Computed values

At the r2SCAN+rVV10 level, ordered Ca2ZnGe1.25Si0.75O7 (No. 1) shows a calculated bandgap of 4.05 eV. At the r2SCAN+U level, NaCu(SO4)F (No. 15) shows a calculated bandgap of 2.55 eV. At the HSE06 level, Y3ScO6 (No. 148) shows a calculated bandgap of 6.26 eV. According to HSE06, ZnZrNb2O8 (P2) has a calculated bandgap of 4.85 eV. At the r2SCAN0 level, ordered Ba0.5Sr0.5O (No. 166) shows a calculated bandgap of 4.98 eV. According to r2SCANh, ordered MgSc0.125Al1.875GeN4 (No. 82) has a calculated bandgap of 4.75 eV. According to HSE06, Ba2ZnTeO6 (Fm-3m) has a calculated bandgap of 2.67 eV. Measurements on Ba2ZnTeO6 (12-layer polytype, R-3m) find a band gap of 3.52 eV (powder, UV-visible absorption). According to G0W0 with spin-orbit coupling, Ti2GeO6 (No. 162) has a calculated bandgap of 2.86 eV. According to HSE06, Ruddlesden-Popper Sr3Cr2O7 (No. 139) has a calculated bandgap of 0.00 eV. According to HSE06, trirutile MgSb2O6 has a calculated bandgap of 3.17 eV. Measurements on MgSb2O6 (P42/mnm) find an optical gap of 4.3 eV (powder, optical). At the r2SCAN level, Ca3Hf2O7 (No. 36) shows a calculated bandgap of 5.04 eV. According to HSE06, Cd2TeCl3 (No. 14) has a calculated bandgap of 3.15 eV. At the HSE06 level, AgHgBr3 (No. 36) shows a calculated bandgap of 1.96 eV. At the HSE06 level, Tl2Ti4O9 (No. 12) shows a calculated bandgap of 3.96 eV. According to HSE06, Tl16Hg7PtTe16 (P1) has a calculated bandgap of 0.41 eV. At the HSE06 with spin-orbit coupling level, CdSiP2 chalcopyrite shows a calculated bandgap of 2.00 eV. Experiment gives it a band gap of 2.2 eV.